Simulation summary

1. Mg₂SeS (space group P-4m2), holes: HSE06 with spin–orbit coupling Seebeck coefficient at 900 K and a carrier concentration of 1e+18 cm⁻³ 814 μV K⁻¹, Seebeck coefficient at 900 K and a carrier concentration of 1e+19 cm⁻³ 615 μV K⁻¹, Seebeck coefficient at 900 K and a carrier concentration of 1e+20 cm⁻³ 418 μV K⁻¹, Seebeck coefficient at 900 K and a carrier concentration of 1e+21 cm⁻³ 226 μV K⁻¹
2. VAlY₃S₇ (space group P6₃): r2SCAN meta-GGA rms displacement of S along c at 298 K 0.085 angstrom, rms displacement of S perpendicular to c at 298 K 0.087 angstrom
3. chalcopyrite SnZnN₂: r2SCAN meta-GGA single-axis rms displacement u_rms (Zn, 0 K) 0.041 angstrom, single-axis rms displacement u_rms (Sn, 0 K) 0.032 angstrom, single-axis rms displacement u_rms (N, 0 K) 0.052 angstrom
4. Sr3YbRhO6 (space group R-3c): r2SCAN meta-GGA E_hull 0.0 meV per atom, E_coh 5.46 eV/atom, mass density 6.82 g/cm³
5. Al₂Y₃ (space group P4₂/mnm): r2SCAN meta-GGA α_V/3 at 100 K 7.7 ppm/°C, α_V/3 at 200 K 10.6 ppm/°C, α_V/3 at 300 K 11.3 ppm/°C, α_V/3 at 400 K 11.7 ppm/°C, α_V/3 at 500 K 11.8 ppm/°C, α_V/3 at 700 K 12.0 ppm/°C
6. antifluorite Na₂Se (space group Fm-3m): r2SCAN+rVV10 (remark: without LO-TO splitting) top zone-centre optical mode 183 cm⁻¹
7. CeHSe (space group P6₃/mmc): HSE06 hybrid DFT optical dielectric constant 7.38, refractive index (RI) 2.72, double refraction 0.012, reflectance in the transparent region below the gap 0.213, electronic dipole polarizability 9.27 Å³ per formula unit
8. Ga₇InAs₈ (space group F-43m), holes: HSE06 with spin–orbit coupling Seebeck coefficient at 900 K and a carrier concentration of 1e+18 cm⁻³ 615 μV K⁻¹, Seebeck coefficient at 900 K and a carrier concentration of 1e+19 cm⁻³ 423 μV K⁻¹, Seebeck coefficient at 900 K and a carrier concentration of 1e+20 cm⁻³ 238 μV K⁻¹, Seebeck coefficient at 900 K and a carrier concentration of 1e+21 cm⁻³ 99 μV K⁻¹
9. Al₂Mg₃Se₆ (space group R3): r2SCAN+rVV10 and r2SCAN peak electromechanical coupling k² of the shear thickness mode 2.9 %, maximum clamped-film piezoelectric constant e_31,f 0.26 C m⁻², largest energy harvesting figure of merit e_31,f²/ε 1.1 GPa
10. monoclinic Li₂CO₃, mobile electrons: HSE06 with spin–orbit coupling Seebeck coefficient at 300 K and a carrier concentration of 1e+18 cm⁻³ -614 μV K⁻¹, Seebeck coefficient at 300 K and a carrier concentration of 1e+19 cm⁻³ -416 μV K⁻¹, Seebeck coefficient at 300 K and a carrier concentration of 1e+20 cm⁻³ -220 μV K⁻¹, Seebeck coefficient at 300 K and a carrier concentration of 1e+21 cm⁻³ -62 μV K⁻¹
11. Ca₄Sb₂Te (space group I-42d), mobile electrons: HSE06 with spin–orbit coupling Seebeck coefficient at 600 K and a carrier concentration of 1e+18 cm⁻³ -749 μV K⁻¹, Seebeck coefficient at 600 K and a carrier concentration of 1e+19 cm⁻³ -551 μV K⁻¹, Seebeck coefficient at 600 K and a carrier concentration of 1e+20 cm⁻³ -353 μV K⁻¹, Seebeck coefficient at 600 K and a carrier concentration of 1e+21 cm⁻³ -163 μV K⁻¹
12. CaFe2O4-type La₂BaO₄: r2SCAN meta-GGA highest phonon frequency ω_max 549 cm⁻¹, highest zone-center longitudinal optical phonon frequency 549 cm⁻¹, phonon band centre 223 cm⁻¹, Debye temperature from the mean phonon frequency 428 K, max. phononic bandgap width 52 cm⁻¹, zero-point vibrational energy (ZPVE) 41.5 meV per atom
13. rhombohedral YOF (space group R-3m), mobile electrons: HSE06 with spin–orbit coupling peak relaxation-time-normalized power factor at 300 K 19 ×10¹⁰ W/(m K² s), peak relaxation-time-normalized power factor at 600 K 35 ×10¹⁰ W/(m K² s), peak relaxation-time-normalized power factor at 900 K 48 ×10¹⁰ W/(m K² s)
14. Ca2V2O7 (space group P-1), at 300 K: r2SCAN meta-GGA cubic anharmonicity of the forces at classical thermal amplitudes as a percentage of the harmonic term 15, percentage contribution of four-phonon processes to the scattering of heat-carrying phonons 12, coherences' conductivity κ_C as a percentage of total lattice thermal conductivity 23
15. tetragonal Nb₅Ge₃: r2SCAN meta-GGA plasma energy ħω_p 3.7 eV, rms electron speed at E_F 0.46 ×10⁶ m/s, total density of states at E_F (spin up + spin down) 0.42 per eV per atom, electron-phonon interaction constant λ_el-ph 0.43, transport e-ph coupling strength (λ_tr) 0.42, median phonon energy weighted by α_tr²F(ω)/ω 19 meV
16. InAgSeS (space group I2₁2₁2₁), mobile electrons: r2SCAN with spin–orbit coupling (remark: The undoped crystal's own electrons and holes change the coefficient by 10 μV/K or more up to 10¹⁸ per cm³ at 900 K, and the second set's often at heavier doping and lower temperature too. Those values hang on the gap, and on giving electrons and holes the same relaxation time. r2SCAN usually makes a gap too narrow. HSE06 gives these bands a gap of 1.23 eV) Seebeck coefficient at 900 K and a carrier concentration of 1e+18 cm⁻³ -319 μV K⁻¹, Seebeck coefficient at 900 K and a carrier concentration of 1e+19 cm⁻³ -185 μV K⁻¹, Seebeck coefficient at 900 K and a carrier concentration of 1e+20 cm⁻³ -69 μV K⁻¹
17. SrZn2O3 (space group Immm): r2SCAN meta-GGA calculated electronic band gap 1.87 eV
18. tetragonal Na₃PS₄: r2SCAN meta-GGA calculated E_g^dir 2.68 eV [expt.: band gap 4.05 eV (powder, UV-vis diffuse reflectance)]
19. BiMnO₅As (space group P-1), at T = 300 K: r2SCAN+U phonon frequency below which 50% of the heat is carried 38 cm⁻¹, phonon frequency below which 90% of the heat is carried 143 cm⁻¹
20. 4H-BaMnO3 (space group P63/mmc), at 600 K: r2SCAN+U cubic anharmonicity of the forces at classical thermal amplitudes as a percentage of the harmonic term 21, percentage contribution of four-phonon processes to the scattering of heat-carrying phonons 10, coherences' conductivity κ_C as a percentage of total lattice thermal conductivity 15
21. SrNaP (space group P-62m): r2SCAN with spin–orbit coupling intrinsic electron or hole concentration at 900 K 1.2e+15 cm^-3
22. LaKP₄O₁₂ (space group P2₁): r2SCAN meta-GGA optical dielectric constant 2.56, ionic contribution to the dielectric constant 4.23, refractive index (RI) 1.60, double refraction 0.018, reflectance in the transparent region below the gap 0.053, electronic dipole polarizability 20.9 Å³ per formula unit
23. Mg₃LaSb₃ (space group R-3), at T = 600 K: r2SCAN+rVV10 phonon thermal conductivity 1.7 W m-1 K-1, lattice thermal conductivity without isotope scattering 1.7 W m-1 K-1, lattice thermal conductivity including grain-boundary scattering (100 nm grains) 1.2 W m-1 K-1, phonon thermal diffusivity 1.3 mm²/s, volumetric heat capacity at constant volume 1.33 MJ/(m³ K), heat-capacity-weighted anharmonic phonon linewidth as a percentage of frequency 2.6
24. wurtzite-derived ZnSiN₂: r2SCAN meta-GGA peak electromechanical coupling k² of the shear thickness mode 1.9 %, maximum clamped-film piezoelectric constant e_31,f 0.61 C m⁻², largest energy harvesting figure of merit e_31,f²/ε 4.2 GPa
25. WTe₂ (space group R3m): HSE06 hybrid DFT optical dielectric constant 13.7, refractive index (RI) 3.70, double refraction 1.351, reflectance in the transparent region below the gap 0.330, electronic dipole polarizability 15.0 Å³ per formula unit
26. K2BaCr2O8 (space group R-3m), electrons: r2SCAN with spin–orbit coupling Seebeck coefficient at 300 K and a carrier concentration of 1e+18 cm⁻³ -743 μV K⁻¹, Seebeck coefficient at 300 K and a carrier concentration of 1e+19 cm⁻³ -544 μV K⁻¹, Seebeck coefficient at 300 K and a carrier concentration of 1e+20 cm⁻³ -347 μV K⁻¹, Seebeck coefficient at 300 K and a carrier concentration of 1e+21 cm⁻³ -154 μV K⁻¹
27. K3Nb3Si2O13 (space group P-62c): HSE06 hybrid DFT optical dielectric constant 3.87, refractive index (RI) 1.97, double refraction 0.171, reflectance in the transparent region below the gap 0.106, electronic dipole polarizability 32.9 Å³ per formula unit
28. ZnNiP4O12 (space group C2/c): r2SCAN+U specific heat at constant volume at 298 K 0.646 J/(g K)
29. AgCuIn2S4 (space group I-42m), at 300 K: r2SCAN meta-GGA phonon frequency below which 50% of the heat is carried for a grain size of 100 nm 51 cm⁻¹, phonon frequency below which 90% of the heat is carried for a grain size of 100 nm 105 cm⁻¹
30. MgMnSe2 (space group P-4m2): r2SCAN+rVV10 magnetic moment 0.00 μB/atom
31. RuRb₂O₄ (space group Pnma): r2SCAN and HSE06 (remark: has imaginary modes) optical dielectric constant 2.77, ionic contribution to the dielectric constant 6.75, refractive index (RI) 1.67, double refraction 0.032, reflectance in the transparent region below the gap 0.062, electronic dipole polarizability 12.3 Å³ per formula unit
32. dolomite-type BaTiB₂O₆ (space group R-3), mobile electrons: r2SCAN with spin–orbit coupling Seebeck coefficient at 300 K and a carrier concentration of 1e+18 cm⁻³ -660 μV K⁻¹, Seebeck coefficient at 300 K and a carrier concentration of 1e+19 cm⁻³ -462 μV K⁻¹, Seebeck coefficient at 300 K and a carrier concentration of 1e+20 cm⁻³ -265 μV K⁻¹, Seebeck coefficient at 300 K and a carrier concentration of 1e+21 cm⁻³ -80 μV K⁻¹